Q: What does revPBE give for Pb8Cd2S5Te5 (space group Cm)?
A: The computed E$_g$ is 0.87 eV.

Q: What does MACE-MPA-0 (machine-learned potential) give for Ca$_2$HfZrO$_6$ (calcium hafnium zirconium oxide) (space group Fm$\bar{3}$m) (remark: without LO-TO splitting)?
A: The highest optical phonon frequency at Γ is 863 1/cm.

In the lab, BaFCl (P4/nmm) shows a volume of 23.25 Å³/atom (diffraction).
Task: estimate the PET-OMat-S (machine-learned potential) result for PbFCl-type BaFCl.
Answer: volume 24.3 Å³ per atom

Q: What does r2SCAN0 give for Cs$_2$LiLaCl$_6$ (cesium lithium lanthanum chloride) (space group P4/mmm) (under biaxial strain of -2% in the (001) plane)?
A: The computed direct band gap is 5.989 eV.

Q: What does r²SCAN give for SnGe (tin germanide) (space group P3m1)?
A: The volume is 28.9 Å³ per atom.

Q: What does PBEsol give for Li3Cu4NbO8 (space group C2/m) (+1.2% uniaxial strain along [001])?
A: The computed E$_g$ is 0.00 eV.

Task: estimate the SevenNet-0 (machine-learned potential) result for AgInAu$_2$Sn intermetallic (space group P3m1).
Answer: volume 22.5 Å³ per atom

As measured, YTaO4 (P2/c) at ambient pressure has a volume of 12.25 Å³/atom (diffraction).
Q: What does PBEsol give for YTaO$_4$ (yttrium tantalum oxide) (space group P$\bar{4}$m2) (at 2.5 GPa)?
A: The volume is 11.1 Å³ per atom.

Task: estimate the PBEsol result for MgSc$_2$HfO$_6$ (magnesium scandium hafnium oxide) (space group P$\bar{3}$m1) (at the lattice parameters of MgAl$_2$HfO$_6$).
Answer: m$_e$* 0.87 mₑ

In experiments on ZnGeN2 (Pna21), the volume is 11.40 Å³/atom (diffraction).
Task: estimate the PBEsol result for ZnGeN$_2$ (space group P2$_1$/c).
Answer: volume 12.0 Å³ per atom

Task: estimate the vdW-DF-cx result for Ge$_5$Si$_3$ (space group Pmm2) (under uniaxial strain of -0.75% in the [100] direction) (remark: doubtful: the k-points may have missed a band edge, or a crossing of bands).
Answer: computed E$_g$ 0.43 eV

Q: What does PBE give for W$_3$TlO$_9$ (tungsten thallium oxide) (space group P6mm) (under biaxial strain of -1.2% in the (10$\bar{1}$0) plane)?
A: The cell parameter along the c axis is 3.800 Å, the D$_{calc}$ is 8.177 g cm⁻³, the nearest-neighbor distance averaged over all atoms is 2.003 Å, the smallest first-neighbour distance of thallium is 3.092 Å, the longest Tl–X distance (X = first-shell neighbor) is 3.114 Å and the out-of-plane strain normal to (10$\bar{1}$0) is 0.441 %.

Q: What does HSE06@PBE give for PbZnSnSe$_4$ (lead zinc tin selenide) (space group I$\bar{4}$)?
A: The computed E$_g$ is 1.15 eV.

Task: estimate the PET-OMat-S (machine-learned potential) result for Fe2PtNi (space group Pmmm).
Answer: shear modulus (VRH average) 84.34 GPa, Young's modulus (Voigt–Reuss–Hill average) 218.4 GPa, Poisson's ratio (Hill) 0.295, longitudinal sound velocity v$_l$ (polycrystalline) 4.918 km s⁻¹, shear sound speed (polycrystalline) 2.653 km s⁻¹ and Debye temperature from elastic constants 378.3 K

Task: estimate the SCAN result for AuSrH$_3$ (gold strontium hydride) (space group Pm$\bar{3}$m).
Answer: density of states N(E) averaged over approximately E$_F$ ± 0.2 eV 0.128 states/eV per atom

Q: What does PBE give for SrCa2F6 (space group I4/mmm) (+2% biaxial strain in the (001) plane, other dimensions held) (remark: without LO-TO splitting)?
A: The highest optical phonon frequency at Γ is 373 1/cm.

Task: estimate the PET-MAD-S 1.6 (machine-learned potential) result for InGa$_4$Al$_3$Sb$_8$ (indium gallium aluminum antimonide) (space group R3m) (+2.4% (10$\bar{1}$0) biaxial strain, out-of-plane dimension fixed).
Answer: strain energy 12.11 meV/atom and average in-plane stress (σ$_{xx}$ + σ$_{yy}$)/2 (tensile > 0) 2.551 GPa

Q: What does PBE+D3(BJ) give for CsCl-type CsH (space group Pm-3m)?
A: The direction-averaged optical dielectric constant is 3.557.

In the lab, Ag2O (Pn-3m) shows a band gap of 1.2 eV (300 K).
Task: estimate the HSE06@PBE result for cubic Ag$_2$O.
Answer: computed E$_g$ 1.21 eV

Q: What does revPBE+D3(BJ) give for an ultrathin sheet of In$_2$SeS (remark: doubtful)?
A: The CBM depth below vacuum is 4.40 eV.

Q: What does GFN1-xTB (tight binding) give for Sn$_2$GeSi (space group Pmm2)?
A: The volume is 27.6 Å³ per atom.

Task: estimate the PET-OMat-S (machine-learned potential) result for CrMnTe$_2$ (chromium manganese telluride) (space group R3m).
Answer: heat of formation 0.03 eV/atom

Task: estimate the r2SCAN0 result for LiBSe2 (space group P3m1) (+3% biaxial strain in the (0001) plane).
Answer: computed E$_g$ 1.43 eV

Q: What does LDA give for an ultrathin sheet of HfZrN$_2$Br$_2$ (in-plane uniaxial ε = +1.5%, ⊥ shortest lattice translation)?
A: The CBM depth below vacuum is 4.67 eV.